{"formula": "NiFeB2", "sg": "No. 119", "case": "-4.5% biaxial strain parallel to (110)", "xc": "DFT-PBEsol", "V/N [Å³/atom]": 7.4}
{"formula": "WHfC2", "sg": "No. 166", "case": "uniaxially strained by -1% along [1-100]", "xc": "DFT-PBE", "density of states within about 0.2 eV of the Fermi energy [states/eV per atom]": 0.279, "avg. Fermi velocity vF [10⁵ m/s]": 6.101, "elastic strain energy [meV/atom]": 1.739, "uniaxial stress (tension positive) [GPa]": -4.863}
{"formula": "Nb2CN", "sg": "No. 156", "case": "biaxially strained by +3% in the (0001) plane, cell otherwise fixed", "xc": "DFT-PBE", "remark": "doubtful", "avg. Fermi velocity vF [10⁵ m/s]": 3.463}
{"formula": "Ta2YLaO8", "sg": "No. 5", "case": "-0.75% biaxial strain parallel to (001)", "xc": "SevenNet-0 (machine-learned potential)", "elastic strain energy [meV/atom]": 0.810, "average in-plane stress (σxx + σyy)/2 (tensile > 0) [GPa]": -1.331}
{"formula": "NbTiSr2O6", "sg": "No. 123", "xc": "DFT-r2SCAN", "V/N [Å³/atom]": 12.6}
{"formula": "ordered In0.5Ga0.5S0.5Te0.5", "sg": "No. 6", "case": "+1.6% biaxial strain parallel to (001)", "xc": "DFT-r2SCAN", "remark": "doubtful: the k-points may have missed a band edge, or a crossing of bands", "conduction-band effective mass [m0]": 0.39}
{"formula": "GeSi2O6", "sg": "No. 5", "case": "+2.4% strain along [001], no Poisson relaxation", "xc": "DFT (LDA)", "elastic strain energy [meV/atom]": 2.557, "uniaxial stress (tension positive) [GPa]": 2.736}
{"formula": "PbGe5", "sg": "No. 4", "xc": "PET-MAD-S 1.6 (machine-learned potential)", "K0 [GPa]": 48}
{"formula": "Pt4NbBa", "sg": "No. 216", "case": "cell parameters taken from BaZrPt4", "xc": "DFT-PBEsol", "average nearest-neighbor distance ⟨dNN⟩ [Å]": 2.863, "average distance from the Nb site to its 16 nearest neighbors [Å]": 3.217}
{"formula": "NaLiSe", "sg": "F-43m", "case": "-0.75% biaxial strain in the (001) plane", "xc": "DFT (LDA)", "calculated energy gap [eV]": 2.59}
{"formula": "ordered Ti0.25Zr0.75O2", "sg": "No. 21", "xc": "DFT-PBE", "V/N [Å³/atom]": 13.8}
{"formula": "SnCO4", "sg": "No. 166", "xc": "DFT-r2SCAN", "conduction-band effective mass [m0]": 0.53}
{"formula": "Hf2BiLiO6", "sg": "No. 121", "case": "under 8 GPa", "xc": "DFT-PBEsol", "conduction-band effective mass [m0]": 0.44}
{"formula": "B1 lithium chloride", "case": "uniaxially strained by -1.6% along [001]", "xc": "HSE06@PBE", "calculated energy gap [eV]": 7.91, "expt.": "unstrained LiCl (Fm-3m): optical gap = 8.6 eV (lowest absorption peak)"}
{"formula": "MoSSe", "case": "sheet", "xc": "DFT-r2SCAN", "ionization potential (IP) [eV]": 5.82}
{"formula": "AlScZnO4", "sg": "No. 160", "xc": "MACE-MPA-0+D3(BJ) (machine-learned potential)", "V/N [Å³/atom]": 11.4}
{"formula": "HfSnSi2O8", "sg": "No. 10", "case": "Pm chemical order, 67% hetero-pairs", "xc": "DFT-PBEsol", "remark": "doubtful: a label or description may not fit the structure that was computed", "energy measured from that of the Pm ordering with an unlike-pair fraction of 22% [meV/atom]": 0.411}
{"formula": "diruthenium phosphide (Ru2P)", "sg": "No. 225", "xc": "DFT (LDA)", "V/N [Å³/atom]": 13.6, "expt.": "Ru2P (Pnma): volume = 13.09 Å³/atom (diffraction)"}
{"formula": "Zn5MgO6", "sg": "No. 146", "xc": "rigid-ion Morse (force field)", "arithmetic mean of the Voigt and Reuss shear moduli [GPa]": 37.43, "E_VRH [GPa]": 103.4, "elastic tensor component C11 [GPa]": 205.3, "elastic tensor component C12 [GPa]": 135.5, "elastic tensor component C13 [GPa]": 117.7, "elastic tensor component C33 [GPa]": 166.4}
{"formula": "ordered PbZr0.5Ti0.5O3", "sg": "No. 123", "case": "5 GPa, Cmmm starting geometry", "xc": "DFT-HSE06", "calculated lowest direct bandgap [eV]": 3.353, "ΔH relative to P4/mmm [meV/atom]": 0.000}
{"formula": "Pd2CaAs2", "sg": "No. 139", "case": "+1% biaxial strain parallel to (001)", "xc": "SevenNet-l3i5 (machine-learned potential)", "V/N [Å³/atom]": 19.6}
{"formula": "LuCsC2O6", "sg": "No. 15", "case": "+2% strain along [100], no Poisson relaxation", "xc": "DFT-r2SCAN", "elastic strain energy [meV/atom]": 1.255, "uniaxial stress (tension positive) [GPa]": 1.853}
{"formula": "ordered GaTe0.5Se0.5", "sg": "No. 187", "case": "under 2 GPa", "xc": "rVV10", "lowest Γ-point phonon frequency excluding acoustic modes (imaginary reported as negative) [cm^-1]": 27.15}
{"formula": "ordered BaZr0.5Ti0.5O3", "sg": "No. 38", "case": "+3% biaxial strain parallel to (001)", "xc": "WC", "orientationally averaged effective hole mass (harmonic average) [m0]": 1.272}
{"formula": "ordered W0.25Mo0.75S2", "sg": "No. 25", "xc": "GFN1-xTB (tight binding)", "remark": "doubtful: it relaxed to a cell whose proportions differ from the given one's by over 8%", "V/N [Å³/atom]": 17.6}
{"formula": "In4YN5", "sg": "No. 87", "xc": "DFT-PBEsol", "conduction-band effective mass [m0]": 0.11}
{"formula": "Al2NiCo", "sg": "No. 123", "case": "under 1.5 GPa", "xc": "PET-OMAD-S (machine-learned potential)", "remark": "without LO-TO splitting", "maximum zone-center phonon frequency (no LO-TO splitting) [cm^-1]": 379}
{"formula": "carborundum (SiC)", "sg": "No. 8", "case": "uniaxially strained by +0.8% along [010]", "xc": "DFT-PBE", "calculated energy gap [eV]": 0.00, "expt.": "unstrained SiC (6H, P63mc): band gap = 2.86 eV (300 K)"}
{"formula": "ordered In0.25Ga0.75As0.5Sb0.5", "sg": "No. 35", "case": "+1% biaxial strain parallel to (001)", "xc": "PBE+D3", "calculated energy gap [eV]": 0.00}
{"formula": "cubic perovskite NbSrO3", "sg": "No. 221", "case": "uniaxially strained by +2.4% along [111]", "xc": "DFT-PBEsol", "lattice parameter along the a axis [Å]": 4.028, "calculated density [g cm⁻³]": 5.810, "average nearest-neighbor distance ⟨dNN⟩ [Å]": 2.175, "min. O–1NN distance [Å]": 2.014, "maximum first-shell O–neighbour separation r_max [Å]": 2.014, "strain averaged over the two transverse directions [%]": -0.855, "expt.": "unstrained NbSrO3 (cubic perovskite, Pm-3m): a = 4.023 Å"}
{"formula": "ordered Sr0.5Ca0.5S0.5Te0.5", "sg": "No. 160", "case": "uniaxially strained by +1% along [0001]", "xc": "DFT-PBE", "calculated energy gap [eV]": 1.55}
{"formula": "Sn2Al2O7", "sg": "No. 12", "xc": "DFT-r2SCAN", "remark": "doubtful", "lattice parameter along the a axis [Å]": 7.098}